According to r2SCAN, neptunium tetrafluoride (I422) has a formation energy per atom of -3.98 eV atom⁻¹.

At the PBE level, lithium bromide (R-3) shows a formation energy per atom of -1.54 eV atom⁻¹. In experiments on LiBr (Fm-3m), the formation enthalpy is -350.9 kJ/mol, or -1.818 eV/atom (298 K).

According to r2SCAN+rVV10, AuTlTe4 (P2/c) has a formation energy per atom of -0.06 eV atom⁻¹.

According to r2SCANh, RbLaAlF7 (P21) has a formation energy per atom of -4.01 eV atom⁻¹.

At the rev-vdW-DF2 level, Pd3S4Cl2 (P-1) shows a formation energy per atom of -0.39 eV atom⁻¹.

At the r2SCAN+rVV10 level, AuAgCs2Br6 (Fm-3m) shows a formation energy per atom of -1.05 eV atom⁻¹.

According to r2SCAN, Pb3NiY5 (P6_3/mcm) has a formation energy per atom of -0.67 eV atom⁻¹.

At the r2SCAN level, LCO (P-1) shows a formation energy per atom of -1.67 eV atom⁻¹. Measurements on LiCoO2 (R-3m) find a formation enthalpy of -678.1 kJ/mol, or -1.757 eV/atom (powder, 298 K, high-temperature oxide melt drop solution calorimetry).